Task: estimate the PBEsol result for kotulskite (palladium monotelluride) [P63/mmc] (-0.75% strain applied along the [0001] axis).
Answer: atomic volume 21.0 Å3/atom
As measured, unstrained PdTe (P63/mmc) has a volume of 21.17 Å³/atom (diffraction).

Task: estimate the PBEsol result for Ca3GaN3 [P4/mmm].
Answer: elastic stiffness coefficient c33 152.6 GPa, elastic stiffness coefficient c44 36.79 GPa, ν_VRH 0.256, polycrystalline longitudinal sound velocity 6.316 km s⁻¹, S-wave velocity of the polycrystalline material 3.617 km s⁻¹ and θ_D from elastic constants 476.9 K

Q: What does r2SCAN give for ramsdellite TiO2 [Pnma] (at 10 GPa)?
A: The atomic volume is 10.3 Å3/atom.
As measured, TiO2 (Pnma) at ambient pressure has a volume of 11.43 Å³/atom (diffraction).

Task: estimate the r2SCAN result for SnPt2Y [Fm-3m].
Answer: crystal density 12.75 g/cm3, average nearest-neighbor distance 2.935 Å, a-axis lattice constant 6.778 Å and average of the 14 shortest interatomic distances from the Pt site 3.130 Å

Task: estimate the LAK result for SnY2La4SiC2 [I4/mmm].
Answer: formation energy from the elements -0.48 eV atom⁻¹

Task: estimate the rVV10 result for AlInTe3 [P21/m] (applied [010]–[001] shear of +3.6%) (remark: without LO-TO splitting).
Answer: highest-frequency Γ mode without LO–TO splitting 370 cm⁻¹

Q: What does r2SCAN+D3(BJ)-ATM give for Ga2SbP [P-4m2]?
A: The mixing energy relative to GaP and GaSb in the F-43m structure is 78.20 meV/atom.

Q: What does r2SCAN give for Cd3Hg2S4Se [R3m] (+3% biaxial strain in (0001), no Poisson relaxation)?
A: The calculated direct gap E_g,dir is 0.223 eV.

Task: estimate the SevenNet-l3i5 (machine-learned potential) result for AlLu [Pm-3m] (-1.6% strain applied along the [001] axis).
Answer: lowest ω_opt(Γ) (< 0 if imaginary) 232.6 cm⁻¹

Q: What does r2SCAN give for hcp Al [P63/mmc]?
A: The atomic volume is 16.0 Å3/atom.
Experimentally, Al (Fm-3m) has a volume of 16.41 Å³/atom (diffraction).

Task: estimate the PET-MAD-S 1.6+D3(BJ) (machine-learned potential) result for Ba4AsSe2Cl [P2/m].
Answer: incompressibility 35 GPa

Task: estimate the TPSSh result for scheelite-type BaMoO4 [I41/a] (-0.75% biaxial strain in the (001) plane).
Answer: calculated bandgap energy 5.13 eV
As measured, unstrained BaMoO4 (I41/a) has a band gap of 4.43 eV (Urbach fit of absorption edge).

Q: What does r2SCAN give for CoBaAsO6 [P312]?
A: The hole effective mass (harmonic mean over directions) is 1.658 mₑ and the maximum local spin moment is 1.340 μB.

Task: estimate the PET-MAD-S 1.6 (machine-learned potential) result for InNaAg2I4 [P2/m].
Answer: atomic volume 33.2 Å3/atom

Q: What does LDA give for NbHfBN [R3m]?
A: The ρλ figure of merit for basal-plane transport is 10.79 10⁻¹⁶ Ω m² and the c-axis resistivity–mean free path product is 9.795 10⁻¹⁶ Ω m².

Task: estimate the r2SCAN result for SnRbAs [R3m].
Answer: a-axis lattice constant 4.147 Å, lattice parameter c 20.50 Å, crystal density 4.552 g/cm3 and average nearest-neighbor distance 2.994 Å